DFT results

| crystal | symmetry | case | theory | result | expt. |
|---|---|---|---|---|---|
| rhombohedral Al2InY2N5 | No. 160 | - | DFT (PBEsol) | mass density 5.975 g/cc; mean NN distance 2.235 angstrom; a 3.207 angstrom; c 39.01 angstrom; mean bond length between the Y site and its 6 nearest neighbours 2.343 angstrom | - |
| monoclinic Al5Ga2As7 | No. 5 | - | PBE0@PBE | calculated min. direct gap 2.910 eV | - |
| Cs4Au6S5 | P31m | at 1 GPa | r2SCAN meta-GGA | electron effective mass 0.67 m₀ | - |
| cubic NiB | No. 221 | - | PET-OMat-S (machine-learned potential) | volume per atom 8 Å³ per atom | NiB (Cmcm): volume 8.02 Å³/atom (diffraction) |
| CuZnAs | F-43m | +2% biaxial strain in the (001) plane | DFT (PBEsol) | density of states N(E) averaged over approximately EF ± 0.2 eV 0.123 states/eV per atom; ΔE vs. the undeformed cell 1.310 meV per atom; mean in-plane normal stress in the tension-positive convention 0.656 GPa | - |
| monoclinic Al3BN4 | No. 6 | external pressure of 6 GPa | DFT (PBE) | calculated min. direct gap 4.371 eV | - |
| orthorhombic CdNaSb | No. 62 | - | r2SCAN meta-GGA | volume per atom 27 Å³ per atom | - |
| rhombohedral Nb4Co3O12F2 | No. 166 | - | PBE+U | volume per atom 13 Å³ per atom | - |